TiCu4 in I4/m / EAM (force field) (remark: without LO-TO splitting) / highest Γ-point phonon frequency: 282 cm^-1
carbon dioxide in P42/mnm, tetragonal / DFT-LDA (remark: without LO-TO splitting) / highest Γ-point phonon frequency: 2389 cm^-1 [experiment: CO2 (alpha-CO2 (cubic), Pa-3): highest zone-centre phonon = 2344 cm⁻¹ (film, 65 K, infrared transmission spectroscopy)]
lithium tantalum telluride LiTaTe2 in P63/mmc, hexagonal / optB88-vdW (remark: without LO-TO splitting) / highest Γ-point phonon frequency: 349 cm^-1
ordered Ba0.5Sr0.5TiO3 in Pmm2, orthorhombic / HSE06 hybrid DFT (remark: without LO-TO splitting) / highest Γ-point phonon frequency: 803 cm^-1
Zn2SO4 in P2/c / MACE-MPA-0+D3(BJ) (machine-learned potential) (remark: without LO-TO splitting) / highest Γ-point phonon frequency: 1057 cm^-1
BaMg2Si2O7 in C2/c, monoclinic, -2% [100] uniaxial strain / r2SCAN meta-GGA (remark: without LO-TO splitting) / highest Γ-point phonon frequency: 1044 cm^-1
ordered Si0.5Ge0.5 in P-6m2, hexagonal, (10-10) plane strained biaxially by -0.75% / DFT (PBEsol) (remark: without LO-TO splitting) / highest Γ-point phonon frequency: 469 cm^-1 [experiment: Si0.5Ge0.5 (diamond-type random alloy, Fd-3m): highest zone-centre phonon = 490 cm⁻¹ (film, 300 K, Raman scattering)]
Sr2CdO2I2 in C2/m / MACE-MPA-0 (machine-learned potential) (remark: without LO-TO splitting) / highest Γ-point phonon frequency: 478 cm^-1
Sc3CoIn2 intermetallic in P4/mmm, tetragonal / MACE-MPA-0 (machine-learned potential) (remark: without LO-TO splitting) / highest Γ-point phonon frequency: 232 cm^-1
C16Cl8N2 in P-1 / r2SCAN+D3(BJ) (remark: without LO-TO splitting) / highest Γ-point phonon frequency: 2269 cm^-1
Ti2NbCrC3 in Cm / PET-OMat-S (machine-learned potential) (remark: without LO-TO splitting) / highest Γ-point phonon frequency: 732 cm^-1
ordered Sc3Sn0.5Ge0.5Se2 in C2/m, monoclinic / SevenNet-l3i5 (machine-learned potential) (remark: without LO-TO splitting) / highest Γ-point phonon frequency: 217 cm^-1